At the DFT-HSE06 level, Sr$_2$ZrTiN$_4$ (space group P4/nmm, No. 129) shows a calculated band gap E$_g$ of 2.1 eV.

At the DFT-HSE06 level, Li$_6$Bi$_8$O$_{22}$(O$_2$) (space group P$\bar{1}$, No. 2) shows a calculated band gap E$_g$ of 1.9 eV.

As measured, LiGaSe2 (Pna21) has a band gap of 3.34 eV (single crystal, 298 K). According to G0W0 with spin-orbit coupling, LiGaSe2 (space group P2/m) has a calculated band gap E$_g$ of 2.8 eV.

As measured, SiP2 (Pnma) has an optical gap of 2.06 eV (5.5 K, A-exciton photoluminescence). According to DFT-HSE06, o-SiP$_2$ (space group Pnma, No. 62) has a calculated band gap E$_g$ of 2.1 eV.

At the GW (G0W0 from r2SCAN) level, MgSi$_7$P$_2$ (space group I$\bar{4}$m2, No. 119) shows a calculated band gap E$_g$ of 1.1 eV.

According to DFT-r2SCAN, Ca$_2$Sc$_5$As$_5$S$_2$ (space group I4/mmm, No. 139) has a calculated band gap E$_g$ of 0.0 eV.

At the DFT-HSE06 level, ZnBe$_4$Te$_5$ (space group R3m, No. 160) shows a calculated band gap E$_g$ of 2.5 eV.

At the DFT-HSE06 level, MgIn$_2$Al$_6$As$_8$Te (space group Cmc2$_1$, No. 36) shows a calculated band gap E$_g$ of 2.1 eV.

At the DFT-HSE06 level, CaY$_2$AlO$_5$Cl (space group P4/nmm, No. 129) shows a calculated band gap E$_g$ of 5.2 eV.

According to r2SCAN+rVV10, CsGaC9SbTe (space group Cm) has a calculated band gap E$_g$ of 0.0 eV.

According to DFT-HSE06, Ca$_5$La$_6$Ga$_{18}$O$_6$SeS$_{36}$ (space group P1, No. 1) has a calculated band gap E$_g$ of 3.1 eV.

At the r2SCAN+rVV10 level, CsSr5N10 (space group Cmme) shows a calculated band gap E$_g$ of 0.0 eV.

At the G0W0 with spin-orbit coupling level, Y$_2$O$_2$Te (space group P$\bar{3}$m1, No. 164) shows a calculated band gap E$_g$ of 1.7 eV.

According to DFT-HSE06, CdZn$_{19}$Sn$_{20}$N$_{40}$ (space group P$\bar{4}$, No. 81) has a calculated band gap E$_g$ of 1.1 eV.

According to DFT-HSE06, ZnGaSnSb3 (space group Imm2) has a calculated band gap E$_g$ of 0.3 eV.

At the an optimally tuned hybrid with spin-orbit coupling level, BaSr$_2$BiI$_3$ (space group P3$_1$21, No. 152) shows a calculated band gap E$_g$ of 1.8 eV.